Calculations on tetragonal InAlP₂ (P4̄m2, #115) with GW (G0W0@PBEsol) yield a calculated band gap Eg of 2.17 eV. As measured, Al0.5In0.5P (alloy, F-43m) has a smallest direct gap of 2.61 eV (film, 6e+17 carriers per cm³, p-type cladding layer in laser structure, photoreflectance).
With PBEsol, we obtain for rhombohedral MgFeO₃ (R3̄, #148) (remark: doubtful: the average over energy may be far from the value at the Fermi level itself, and can even change the other way) an electronic density of states near the Fermi level (within about 0.2 eV) of 0.570 states/eV per atom.
With PBE, we obtain for vacancy-ordered double perovskite Rb2ZrCl6 (Fm-3m) (remark: without LO-TO splitting) an ω_max(Γ) of 313 cm-1.
With MACE-MPA-0 (machine-learned potential), we obtain for orthorhombic Hf₂CAl (Imm2, #44) an average volume per atom of 15.6 Å³/atom.
Calculations on tetragonal PZT 50/50 (P4mm, #99) with PBEsol yield an average volume per atom of 13.4 Å³/atom.
With HSE06, we obtain for a sheet of SnSSe (lattice fixed to that of WSSe) a calculated band gap Eg of 0.00 eV.
Calculations on V3Ge (Pm-3m) with PBEsol yield an average volume per atom of 13.2 Å³/atom. As measured, V3Ge (Pm-3n) has a volume of 13.69 Å³/atom (diffraction).
With SevenNet-0 (machine-learned potential), we obtain for rhombohedral Li₄Ag₂ZnGe (R3m, #160) (remark: without LO-TO splitting) an ω_max(Γ) of 295 cm-1.
With PBE, we obtain for orthorhombic InGaAs₂ (Aem2, #39) (remark: doubtful: it includes the strain energy of another functional's geometry) a ΔE relative to the Pmn21 configuration of -2.348 meV/atom.
With PBE+D3(BJ), we obtain for Sn5MgO6 (P4mm) an average volume per atom of 17.3 Å³/atom.
With GW (G0W0@PBE), we obtain for layered hexagonal scandium nitride a calculated direct band gap of 2.195 eV. In the lab, ScN (rock-salt, Fm-3m) shows a smallest direct gap of 2.1 eV.
With r²SCAN, we obtain for tetragonal Cs₂GeSnBr₂Cl₄ (I4/mmm, #139) a calculated band gap Eg of 0.68 eV.
Calculations on trigonal CdZnS₂ (P3m1, #156) with Stillinger-Weber (force field) (remark: without LO-TO splitting) yield an ω_max(Γ) of 448 cm-1.
Calculations on HfO2 (P42/nmc) (+1% uniaxial strain along [001]) with PBE yield an average volume per atom of 11.3 Å³/atom. Experiment gives unstrained HfO2 (P21/c) a volume of 11.53 Å³/atom (diffraction).
With PBE+D3(BJ), we obtain for trigonal BiSbS₂ (P3m1, #156) (ε_biax = +2.4% in the (0001) plane) an εzz (z normal to the (0001) plane) of -3.009 %.
Calculations on orthorhombic SnGe₃Si₂N₈ (Imm2, #44) with PET-OMat-S (machine-learned potential) (remark: without LO-TO splitting) yield an ω_max(Γ) of 906 cm-1.
With PET-OMat-S (machine-learned potential), we obtain for trigonal TiSiC₂ (P3m1, #156) (P3m1-ordered, unlike-pair fraction 12%) a ΔE relative to the P63mc configuration of -89.68 meV/atom.
Calculations on orthorhombic Pb₂HgTe₃ (Immm, #71) with PET-OMat-S (machine-learned potential) (remark: without LO-TO splitting) yield an ω_max(Γ) of 100 cm-1.
With GW (G0W0@PBE), we obtain for monoclinic YScTa₂O₈ (P2, #3) a calculated direct band gap of 5.987 eV.
With SevenNet-l3i5 (machine-learned potential), we obtain for monoclinic ScInN₂ (C2/m, #12) a bulk elastic modulus of 179 GPa.
Calculations on rhombohedral CdAuAlO₄ (R3m, #160) with PBE yield a formation energy per atom of -1.17 eV/atom.
Calculations on Co2Si-type dinickel germanide (ε_biax = -1.5% in the (010) plane) with PBE yield an average volume per atom of 11.8 Å³/atom.
Calculations on hexagonal WSiC₂ (P6₃mc, #186) (ε_biax = -2.4% in the (101̄0) plane) with PET-MAD-S 1.6 (machine-learned potential) yield an average volume per atom of 11.1 Å³/atom.
With LDA, we obtain for orthorhombic BaPbZr₂O₆ (Pmm2, #25) an average volume per atom of 14.2 Å³/atom.